Benchmark for Ba2ZnTeO6 (R-3m)

Band gap: lab: 3.52 eV (12-layer polytype, powder, UV-visible absorption) | calculated: mBJ 3.93 eV; HSE 3.89 eV; TASK 3.61 eV; GGA-PBEsol 2.04 eV; DD-r²SCANH with spin-orbit coupling 5.06 eV; r²SCAN+rVV10 2.84 eV; GW (G0W0@r²SCAN) 4.40 eV; DD-r²SCANH 5.00 eV; r²SCAN 2.77 eV; HSEsol 4.18 eV
Bulk modulus: lab: 108 GPa (12-layer polytype, powder, synchrotron X-ray diffraction in a diamond anvil cell with neon) | calculated: r²SCAN 117 GPa
Lattice constant c: lab: 28.692 Å (12-layer polytype, powder, 295 K, X-ray diffraction) | calculated: HSE 28.72 Å
Lattice constant a: lab: 5.824 Å (12-layer polytype, powder, 295 K, X-ray diffraction) | calculated: HSE 5.829 Å